{"compound": "AgAl3As2Se2", "space_group": "P-4m2", "system": "at 600 K", "method": "r2SCAN", "lattice thermal conductivity [W/(m K)]": 1.2, "isotopically pure lattice thermal conductivity [W/(m K)]": 1.2, "lattice thermal conductivity in 100 nm grains [W/(m K)]": 1.1, "lattice thermal diffusivity [mm²/s]": 0.73, "isochoric heat capacity [MJ/(m³ K)]": 1.70, "heat capacity weighted anharmonic linewidth percent of frequency": 6.0}
{"compound": "monoclinic CrNiO5P", "space_group": "C2/c", "system": "absolute temperature 300 K", "method": "r²SCAN+U", "lattice thermal conductivity [W/(m K)]": 13, "isotopically pure lattice thermal conductivity [W/(m K)]": 13, "lattice thermal conductivity in 100 nm grains [W/(m K)]": 8.3, "lattice thermal diffusivity [mm²/s]": 5.2, "isochoric heat capacity [MJ/(m³ K)]": 2.59, "heat capacity weighted anharmonic linewidth percent of frequency": 1.2}
{"compound": "AsP", "space_group": "R-3m", "system": "at 600 K", "method": "r²SCAN+rVV10", "remark": "metallic, and in good metals electrons carry most of the heat; the lattice part leaves out scattering by electrons, so may be too high", "lattice thermal conductivity (a) [W/(m K)]": 12, "lattice thermal conductivity (b) [W/(m K)]": 12, "lattice thermal conductivity (c) [W/(m K)]": 0.64}
{"compound": "CuNb2O6", "space_group": "C2", "system": "at 300 K", "method": "r2SCAN", "lattice thermal conductivity (a) [W/(m K)]": 1.8, "lattice thermal conductivity (b) [W/(m K)]": 2.2, "lattice thermal conductivity (c) [W/(m K)]": 2.6}
{"compound": "orthorhombic ClO3SeTm", "space_group": "Pnma", "system": "absolute temperature 300 K", "method": "r2SCAN", "lattice thermal conductivity (a) [W/(m K)]": 1.3, "lattice thermal conductivity (b) [W/(m K)]": 3.9, "lattice thermal conductivity (c) [W/(m K)]": 2.3}
{"compound": "trigonal Mg2O3Zn", "space_group": "P-3m1", "system": "absolute temperature 300 K", "method": "r2SCAN", "lattice thermal conductivity (a) [W/(m K)]": 14, "lattice thermal conductivity (b) [W/(m K)]": 14, "lattice thermal conductivity (c) [W/(m K)]": 9.1}
{"compound": "tetragonal CrCu2S4", "space_group": "P-42m", "system": "absolute temperature 600 K", "method": "r²SCAN+rVV10", "lattice thermal conductivity (a) [W/(m K)]": 5.5, "lattice thermal conductivity (b) [W/(m K)]": 5.5, "lattice thermal conductivity (c) [W/(m K)]": 0.93}
{"compound": "rhombohedral CoInO6Sr3", "space_group": "R-3c", "system": "absolute temperature 600 K", "method": "r²SCAN+U", "lattice thermal conductivity [W/(m K)]": 3.5, "isotopically pure lattice thermal conductivity [W/(m K)]": 3.5, "lattice thermal conductivity in 100 nm grains [W/(m K)]": 2.8, "lattice thermal diffusivity [mm²/s]": 1.2, "isochoric heat capacity [MJ/(m³ K)]": 2.94, "heat capacity weighted anharmonic linewidth percent of frequency": 3.7}
{"compound": "epsilon-O5PV", "space_group": "Cc", "system": "absolute temperature 600 K", "method": "r2SCAN", "lattice thermal conductivity (a) [W/(m K)]": 4.2, "lattice thermal conductivity (b) [W/(m K)]": 2.0, "lattice thermal conductivity (c) [W/(m K)]": 3.7}
{"compound": "trigonal As2CaMn2", "space_group": "P-3m1", "system": "absolute temperature 600 K", "method": "r2SCAN", "lattice thermal conductivity [W/(m K)]": 3.3, "isotopically pure lattice thermal conductivity [W/(m K)]": 3.3, "lattice thermal conductivity in 100 nm grains [W/(m K)]": 2.5, "lattice thermal diffusivity [mm²/s]": 1.7, "isochoric heat capacity [MJ/(m³ K)]": 1.90, "heat capacity weighted anharmonic linewidth percent of frequency": 2.0}
{"compound": "orthorhombic BaCuLaS3", "space_group": "Pnma", "system": "absolute temperature 300 K", "method": "r2SCAN", "lattice thermal conductivity (a) [W/(m K)]": 1.8, "lattice thermal conductivity (b) [W/(m K)]": 2.2, "lattice thermal conductivity (c) [W/(m K)]": 1.7}
{"compound": "tetragonal Al2SbTe4", "space_group": "P4/nnc", "system": "absolute temperature 600 K", "method": "r²SCAN+rVV10", "lattice thermal conductivity [W/(m K)]": 0.91, "isotopically pure lattice thermal conductivity [W/(m K)]": 0.92, "lattice thermal conductivity in 100 nm grains [W/(m K)]": 0.68, "lattice thermal diffusivity [mm²/s]": 0.73, "isochoric heat capacity [MJ/(m³ K)]": 1.25, "heat capacity weighted anharmonic linewidth percent of frequency": 2.9}
{"compound": "cubic Mg6S8Zr", "space_group": "Fm-3m", "system": "absolute temperature 300 K", "method": "r2SCAN", "lattice thermal conductivity [W/(m K)]": 3.6, "isotopically pure lattice thermal conductivity [W/(m K)]": 3.6, "lattice thermal conductivity in 100 nm grains [W/(m K)]": 2.7, "lattice thermal diffusivity [mm²/s]": 1.8, "isochoric heat capacity [MJ/(m³ K)]": 1.97, "heat capacity weighted anharmonic linewidth percent of frequency": 2.3}
{"compound": "rhombohedral GaS", "space_group": "R3m", "system": "absolute temperature 300 K", "measured": "GaS (P63/mmc): thermal conductivity = 10 W/(m K) (single crystal, in the basal plane, 295 K, steady-state heat flow)", "method": "r²SCAN+rVV10", "lattice thermal conductivity (a) [W/(m K)]": 40, "lattice thermal conductivity (b) [W/(m K)]": 40, "lattice thermal conductivity (c) [W/(m K)]": 2.5}
{"compound": "wurtzite CdO", "space_group": "P63mc", "system": "at 300 K", "method": "r2SCAN", "lattice thermal conductivity [W/(m K)]": 15, "isotopically pure lattice thermal conductivity [W/(m K)]": 15, "lattice thermal conductivity in 100 nm grains [W/(m K)]": 9.9, "lattice thermal diffusivity [mm²/s]": 6.7, "isochoric heat capacity [MJ/(m³ K)]": 2.18, "heat capacity weighted anharmonic linewidth percent of frequency": 1.4}
{"compound": "monoclinic Ba2GeS2Te2", "space_group": "P2_1/m", "system": "absolute temperature 600 K", "method": "r²SCAN+rVV10", "lattice thermal conductivity (a) [W/(m K)]": 0.56, "lattice thermal conductivity (b) [W/(m K)]": 0.74, "lattice thermal conductivity (c) [W/(m K)]": 0.61}